r2SCAN+U gives bunsenite (NiO) a G-modulus of 108 GPa and a Young's modulus E of 277 GPa. When it is measured, the shear modulus is 90.8 GPa (at 298 K, from the elastic constants) and the Young's modulus is 220 GPa (298 K, fully dense).
r2SCAN+U predicts that monoclinic CaV₄O₆ [#11] has a G-modulus of 85 GPa and a Young's modulus E of 220 GPa.
r2SCAN+rVV10 gives Mg2CdZn2Te5 [I-4m2] a G-modulus of 17 GPa and a Young's modulus E of 44 GPa.
r²SCAN gives LaYPd4 [Cmcm] a G-modulus of 37 GPa and a Young's modulus E of 99 GPa.
r²SCAN predicts that hexagonal Mg₂RuSn [#194] has a G-modulus of 38 GPa and a Young's modulus E of 101 GPa.
r2SCAN+rVV10 predicts that trigonal SnO₂ [#164] has a G-modulus of 41 GPa and a Young's modulus E of 104 GPa. Experiment gives SnO2 (P42/mnm) a shear modulus of 101 GPa (single crystal, Voigt-Reuss-Hill average of ultrasonic elastic constants) and a Young's modulus of 263 GPa (298 K).
r²SCAN predicts that hexagonal CaAs₂O₆ [#193] has a G-modulus of 65 GPa and a Young's modulus E of 167 GPa.
r²SCAN predicts that orthorhombic La₂RuRh₄B₄ [#69] has a G-modulus of 96 GPa and a Young's modulus E of 248 GPa.
r²SCAN predicts that monoclinic Ho₂Mn₂C₃ [#12] has a G-modulus of 79 GPa and a Young's modulus E of 200 GPa.
r²SCAN gives tetragonal NbMnPd₆ [#123] a G-modulus of 72 GPa and a Young's modulus E of 190 GPa.
r2SCAN+rVV10 gives tetragonal NdScGe [#139] a G-modulus of 49 GPa and a Young's modulus E of 121 GPa.
r2SCAN+rVV10 predicts that hexagonal Rb₃Se₂S [#189] has a G-modulus of 8 GPa and a Young's modulus E of 21 GPa.
r²SCAN gives orthorhombic Fe₂SnS₄ [#62] a G-modulus of 26 GPa and a Young's modulus E of 69 GPa.
r²SCAN gives monoclinic Ag₂CdGeTe₂Se₂ [#5] a G-modulus of 14 GPa and a Young's modulus E of 38 GPa.
r²SCAN gives MgGeTeO6 [P42nm] a G-modulus of 118 GPa and a Young's modulus E of 296 GPa.
r2SCAN+rVV10 predicts that Na2USe3 [C2/m] has a G-modulus of 22 GPa and a Young's modulus E of 56 GPa.
r²SCAN gives tetragonal Ta₂Re [#139] a G-modulus of 135 GPa and a Young's modulus E of 345 GPa.
r2SCAN+rVV10 gives Mo3S3Br [R-3] a G-modulus of 28 GPa and a Young's modulus E of 72 GPa.
r²SCAN predicts that trigonal PdAs [#164] has a G-modulus of 19 GPa and a Young's modulus E of 54 GPa.
r2SCAN+rVV10 predicts that trigonal RbCdInAs₂ [#156] (non-spin-polarized) has a G-modulus of 22 GPa and a Young's modulus E of 54.9 GPa.
r²SCAN gives trigonal InGaTeO₆ [#150] a G-modulus of 82 GPa and a Young's modulus E of 214 GPa.
r²SCAN gives orthorhombic Zn₂SnGeN₄ [#31] a G-modulus of 85 GPa and a Young's modulus E of 217 GPa.
r²SCAN gives ZnMnSi2O6 [C2/c] a G-modulus of 54 GPa and a Young's modulus E of 137 GPa.
r²SCAN gives Rb2Au4Cd5 [Fmmm] a G-modulus of 10 GPa and a Young's modulus E of 27 GPa.